First-principles data

With DFT-HSE06, we obtain for Mg3ZnO4 (space group R-3m) a theoretical band gap of 5.2 eV.
With G0W0 with the Bethe-Salpeter equation (from r2SCAN), we obtain for tetragonal ordered K0.5Na0.5S2 (space group I-42d) an energy of the lowest direct exciton by G0W0 and the Bethe-Salpeter equation of 2.85 eV and a theoretical binding energy of the exciton that the optical gap counts of 1.13 eV.
With DFT-r2SCAN, we obtain for trigonal KTi13Ta3C11O8 (space group P3m1) a net moment of 0.0 μB per atom.
Calculations on La2GeSi3 (space group Imm2) with DFT-HSE06 yield a density of 5.42 g/cm³ and an energy above competing phases of 22 meV/atom.
With DFT-r2SCAN, we obtain for the (111) surface of MoSn15Ge16Si31As (space group P1) (remark: may be polar) a surface energy of 1.1 J/m².
Calculations on monoclinic H2TeO4 (space group P2_1/c) (scheme: MBD, parts: layers) with HSE06+MBD (on r2SCAN+rVV10's structures) yield an exfoliation energy in HSE06+MBD of 21.3 meV/Å².
With r2SCAN+rVV10, we obtain for rhombohedral MgPdAl6V8O32 (space group R3) a volume of 12 Å³ per atom.
With DFT-r2SCAN, we obtain for fluorite-type SrF2 a volume of 16 Å³ per atom. Experimentally, SrF2 (Fm-3m) has a volume of 15.54 Å³/atom (diffraction).